Simulation summary

KLiCuPO4 [#4] was studied in HSE06, where its computed least direct gap equals 4.74 eV, its density equals 3.15 g/cm³ and its energy above competing phases equals 79 meV/atom. Within r2SCAN0, BaBeH2F2 [#62] is found to have a computed least direct gap of 6.43 eV, a density of 4.05 g/cm³ and an energy above competing phases of 34 meV/atom. Ga2Ge2O7 [P2/m] was studied in r²SCAN, where its volume equals 10.1 Å³ per atom. AuGa intermetallic [#62] was studied in r²SCAN, where its volume equals 17.7 Å³ per atom. Experiment gives it a volume of 17.14 Å³/atom (diffraction). ThBi2 intermetallic [#129] was studied in r2SCAN+rVV10, where its volume equals 31.8 Å³ per atom. Measurements on it find a volume of 31.27 Å³/atom (diffraction). ordered BeSe0.5S0.5 [#160] was studied in derived from a search for surface states (r2SCAN) (remark: may differ on a face or cut of like energy), where its share of the crystal's semilocal gap that the face keeps equals 92 %. Within HSE06, Y3AsS3 [#221] is found to have a computed least direct gap of 1.05 eV and a computed band gap with spin-orbit coupling of 0.98 eV. Within r2SCAN+rVV10, the (01-12) surface of β-SrCN2 [R-3m] is found to have a surface energy of 0.51 J/m². A (10-1) slab of zinc beryllium selenide ZnBe4Se5 [#4] was studied in r2SCAN+rVV10, where its surface energy equals 0.63 J/m². NaSr4B3N6 [#229] was studied in r2SCAN+rVV10, where its formation energy equals -1.30 eV per atom. Within r2SCAN+U, orthopyroxene-type manganese metagermanate is found to have a largest atomic moment of 4.21 μB, a magnetisation of 0.00 T and a lead of parallel spins over the best other order of -8 meV per magnetic atom. In experiments on MnGeO3 (Pbca), the ordered moment is 4.27 μB (orthopyroxene (enstatite type), for Mn, 1.1 K, second Mn sublattice, neutron diffraction). Within rev-vdW-DF2, BiSn5Se6 [C2/m] is found to have a density of 6.39 g/cm³ and a states at Fermi level of 0.332 per eV per atom.